DFT results

Co$_{5}$Pt$_{4}$ (space group I4/mmm); DFT (r2SCAN); volume: 13.0 Å³/atom
Ba$_{3}$(AsO$_{4}$)$_{2}$ (barium arsenate) (space group R$\bar{3}$m); the study of doping limits (r2SCAN, against HSE06's band edges); E$_{CBM}$ − E$_{pin}$ for n-type doping: 1.42 eV; Fermi-level limit for hole doping, measured upward from the top of the valence band: 1.33 eV
CuAlTe2 (space group I-42d); the study of doping limits (r2SCAN+rVV10, against HSE06's band edges); E$_{CBM}$ − E$_{pin}$ for n-type doping: 1.44 eV; Fermi-level limit for hole doping, measured upward from the top of the valence band: -0.32 eV
SiAs$_{4}$Te$_{8}$ (space group F$\bar{4}$3m), (1 1 0) surface plane; r2SCAN+rVV10; γ$_{surf}$: 0.32 J/m²
Ca$_{2}$Zn$_{16}$Al (space group R3m); DFT (r2SCAN); mass per unit volume: 6.35 g/cc; E$_{compound}$ − E$_{competing}$ phases: 16 meV atom⁻¹; cohesive energy: 1.86 eV/atom; density of states at the Fermi level: 0.23 per eV per atom
TiVO4 (space group C2221); r2SCAN+U+rVV10; volume: 11.2 Å³/atom
Mg$_{17}$GaAl$_{11}$ (space group Cm), B$_{i}$; MS2; binding energy of a single interstitial B atom: -1.05 eV; relaxation volume of one B interstitial: 2.6 Å3; total magnetic moment of the cell with one extra B atom relative to the pristine cell: 0.00 μ_B
Na$_{3}$SrMnN$_{3}$ (space group R$\bar{3}$); hybrid DFT (HSE06); calculated smallest direct band-gap energy E$_{g}$,dir: 2.21 eV
Ca$_{2}$Pt$_{8}$P (space group Amm2), (0 1 0) surface plane; DFT (r2SCAN); γ$_{surf}$: 1.58 J/m²
Ba$_{2}$GeTe$_{2}$Se$_{2}$ (space group P2$_{1}$/m); DFT (r2SCAN); rigidity modulus: 14 GPa; elastic modulus: 35 GPa
Mn$_{3}$CrS$_{6}$ (space group R$\bar{3}$); DFT (r2SCAN); rigidity modulus: 27 GPa; elastic modulus: 71 GPa
VFeAs2 (space group No. 60); DFT (r2SCAN); maximum on-site magnetic moment: 2.38 μ_B; saturation magnetisation μ_0M_s: 0.00 T; modulus of the electron spin polarization P(E$_{F}$): 0.00 %; energy of the lowest non-ferromagnetic order relative to the ferromagnetic state: -47 meV per magnetic atom
zinc-blende ZnS (space group F$\bar{4}$3m); HSE06+D3; E$_{form}$: -0.96 eV/atom; vs observed: formation enthalpy = -206 kJ/mol, or -1.07 eV/atom (298 K, thermochemical tables)
Sr$_{5}$Ga$_{6}$O$_{14}$ (space group P2$_{1}$/c), La$_{Sr}$; r2SCAN, against HSE06's band edges; position of the defect's donor level below E$_{CBM}$: 0.04 eV; acceptor transition level relative to the valence band maximum: 4.72 eV; energy separation between the deepest defect level and the nearest band edge: 0.04 eV
pyrite-type CdS$_{2}$, (1 0 0) surface plane; r2SCAN+rVV10; γ$_{surf}$: 0.49 J/m²
LaFeIrSi$_{2}$ (space group I$\bar{4}$m2); DFT (r2SCAN); maximum on-site magnetic moment: 1.76 μ_B; saturation magnetisation μ_0M_s: 0.00 T; modulus of the electron spin polarization P(E$_{F}$): 0.00 %; energy of the lowest non-ferromagnetic order relative to the ferromagnetic state: -38 meV per magnetic atom
K$_{3}$NaSe$_{2}$ (space group Ibam), (0 1 1) surface plane; r2SCAN+rVV10; γ$_{surf}$: 0.38 J/m²
Mo7SeF48 (space group Im-3m); HSE06+D3; volume: 18.2 Å³/atom
Ca$_{12}$PbTi$_{11}$(BO$_{3}$)$_{24}$ (space group P$\bar{1}$); DFT (r2SCAN); mass per unit volume: 3.45 g/cc; E$_{compound}$ − E$_{competing}$ phases: 6 meV atom⁻¹; cohesive energy: 6.57 eV/atom
Sc3VO6 (space group Ia-3), ion: H, by: interstitial, directions: 1; a learned potential (on structures that it relaxed and DFT didn't); ML-potential diffusion barrier for interstitial hydrogen along the most favourable path: 0.932 eV
Er$_{2}$AsCl$_{2}$ (space group P$\bar{3}$m1); r2SCAN+D4 (remark: 4f levels left out); calculated band gap E$_{g}$: 0.00 eV
C15 HfFe$_{2}$ (space group Fd$\bar{3}$m); DFT (r2SCAN); total magnetic moment per atom: 1.23 Bohr magnetons per atom; vs observed: net moment = 1.12 μB/atom (at 4.2 K)
Cu7Si (space group P-6m2); DFT (r2SCAN); mass per unit volume: 8.54 g/cc; E$_{compound}$ − E$_{competing}$ phases: 8 meV atom⁻¹; cohesive energy: 4.03 eV/atom; density of states at the Fermi level: 0.26 per eV per atom
TiNiSi-type MnNiGe; DFT (r2SCAN); rigidity modulus: 52 GPa; elastic modulus: 137 GPa
Cu3VSe4 (space group I-42m); DFT (r2SCAN); mass per unit volume: 5.58 g/cc; E$_{compound}$ − E$_{competing}$ phases: 148 meV atom⁻¹; cohesive energy: 3.74 eV/atom
ZrO$_{2}$ (zirconium dioxide) (space group P6$_{2}$22), no spin; DFT (r2SCAN); mass per unit volume: 2.70 g/cc; cohesive energy: 7.13 eV/atom; vs observed: ZrO2 (phase not stated): density = 5.9 g/cm³ (ceramic, given as specific gravity), cohesive energy = 7.573 eV per atom (heats of formation)
BaLa$_{2}$Te$_{4}$ (space group I$\bar{4}$2d); G0W0@r2SCAN (with r2SCAN's spin-orbit coupling added); calculated spin-orbit-corrected G0W0 minimum direct gap: 2.00 eV; smallest vertical gap minus band gap by single-shot GW including spin-orbit effects: 0.00 eV
HgIn$_{4}$As$_{4}$Se (space group R3m); r2SCAN+rVV10; mass per unit volume: 6.08 g/cc; E$_{compound}$ − E$_{competing}$ phases: 10 meV atom⁻¹; cohesive energy: 2.96 eV/atom
orthorhombic zinc tin nitride (space group Pna2$_{1}$), v$_{N}$[0], N-rich; DFT (r2SCAN); defect formation energy: 0.80 eV
orthorhombic indium molybdate, Sc$_{i}$; DFT (r2SCAN) (remark: with one In atom pushed out of its site, with the framework broken); binding energy of a single interstitial Sc atom: 3.94 eV
columbite-type calcium metaniobate; DFT (r2SCAN); mass per unit volume: 4.72 g/cc; E$_{compound}$ − E$_{competing}$ phases: -34 meV atom⁻¹; cohesive energy: 6.68 eV/atom; vs observed: density = 4.72 g/cm³
La$_{2}$O$_{2}$Se (lanthanum oxyselenide) (space group P$\bar{3}$m1); hybrid DFT (HSE06); volume: 20.6 Å³/atom; vs observed: volume = 20.44 Å³/atom (diffraction)